r2SCAN+rVV10 gives nickel selenide (NiSe4) (space group P1) a formation energy from the elements of -0.18 eV per atom.
the RPA on the volume (on PBEsol's orbitals) gives Na2SO4 (space group Pnma) a RPA atomic volume of 12.38 Å³ per atom. Experimentally, Na2SO4 (Cmcm) has a volume of 12.57 Å³/atom (diffraction).
r²SCAN gives the (112) surface of Mn3Co3Ga2 (space group Pmmm) a surface energy γ of 1.69 J/m².
r2SCAN+rVV10 gives YSnON (space group R3m) a volume per atom of 17.5 Å³ per atom.